* YLuH2O2S2 (space group No. 6): SCAN hole eff. mass (directional harmonic avg.) 1.001 m0, median optical excitation energy 7.260 eV
* C18H18Br2N2O2 (space group No. 2), external pressure of 2 GPa: HSE06+D3(BJ) min. optical phonon freq. at Γ (imag. as negative) 52.12 cm-1
* Cu2Al3 (space group No. 164): MN15-L DOS near EF (about ±0.2 eV) 0.212 states/eV per atom
* WRhCoCu (space group F-43m): HSE06 min. optical phonon freq. at Γ (imag. as negative) 153.2 cm-1
* NaCl-type mercury monoxide, initially I4/mmm: LDA volume per atom 13.8 Å3/atom; vs observed: HgO (Imm2): volume = 16.13 Å³/atom (diffraction)
* SbInO3 (space group No. 62), [010], [001] shear strain component = +1.2%: PBEsol calculated direct band gap 1.839 eV
* GeSi5 (space group P-3m1), +2% uniaxial strain along [0001]: r2SCAN volume per atom 20.8 Å3/atom
* tin(IV) oxide (SnO2) (space group No. 40): DD-RSH-CAM calculated direct band gap 6.169 eV, median optical excitation energy 12.50 eV; vs observed: SnO2 (rutile, P42/mnm): band gap = 3.8 eV (powder, UV-vis-NIR diffuse reflectance)
* LuPt2Ni (space group P4/mmm): r2SCAN calculated energy gap 0.00 eV
* V5MnFe4 (space group P4/mmm): WC (remark: doubtful) DOS near EF (about ±0.2 eV) 1.316 states/eV per atom, spin polarization near EF 0.86 %, largest atomic spin magnetic moment 0.907 μ_B
* Nb3GaC2 (space group No. 194): PBEsol C33 355.6 GPa, C44 156.4 GPa, Poisson's ratio νH in the Hill approximation 0.234, longitudinal sound speed in the polycrystalline material 7.233 km/s, transverse sound velocity vt of the polycrystalline aggregate 4.264 km/s, ΘD (elastic) 597.0 K
* ZrSeTe (space group P3m1), -2.4% biaxial strain in the (0001) plane: r²SCAN+rVV10 a 3.785 Å, c lattice constant 19.79 Å, density ρ 6.040 g/cm3, mean nearest-neighbour distance 2.772 Å, distance from tellurium to the closest atom in its first coordination shell 2.876 Å, longest Te bond length in the first coordination shell 2.898 Å
* ordered MgHfPt2Sb0.5As1.5 (space group No. 5), -0.8% biaxial strain parallel to (001): optPBE-vdW calculated energy gap 0.00 eV
* ordered Ga0.375Al0.625Sb0.875As0.125 (space group No. 160): GW (G0W0 from r²SCAN) calculated energy gap 0.97 eV
* Pd6Cu2B (space group No. 225), +3% biaxial (001) strain at constant perpendicular cell length: r2SCAN mean nearest-neighbour distance 2.236 Å, distance from copper to the closest atom in its first coordination shell 2.846 Å, longest Cu bond length in the first coordination shell 2.889 Å
* BeZn4Se2Te3 (space group No. 160): HSE06 density ρ 5.335 g/cm3, mean nearest-neighbour distance 2.495 Å, a 4.147 Å, c lattice constant 50.86 Å, average distance from the Be site to its 4 nearest neighbors 2.490 Å
* SnMoSe4 (space group No. 12): r²SCAN+rVV10 formation energy -0.37 eV per atom
* Fe7Sn (space group I4/mmm): r2SCAN formation energy 0.04 eV per atom
* L12 TiPd3: PBEsol+DMFT largest local d moment surviving at long times in the paramagnet 0.191 μ_B, max. instantaneous d moment 1.603 μ_B, ratio of the quasiparticle effective mass to the band mass 1.216
* Pb2Se3 (space group No. 15): PET-OMAD-S (machine-learned potential) (remark: doubtful: it relaxed to a cell whose proportions differ from the given one's by over 8%) formation energy -0.34 eV per atom
* Ga3B2As5 (space group No. 44): PBEsol effective mass of electrons 0.30 m0
* ordered RbTe0.75Se0.25 (space group No. 6): TASK effective mass of electrons 1.56 m0
* C3H3BrN2O3 (space group P21/m), at 2 GPa: HSE06+D3 longest Br bond length in the first coordination shell 1.826 Å, volume change -12.24 %
* Au9In3Bi2Sb (space group No. 146), external pressure of 4 GPa: r2SCAN a 7.960 Å, c lattice constant 17.96 Å, density ρ 13.43 g/cm3, mean nearest-neighbour distance 2.744 Å, distance from indium to the closest atom in its first coordination shell 2.731 Å, longest In bond length in the first coordination shell 3.484 Å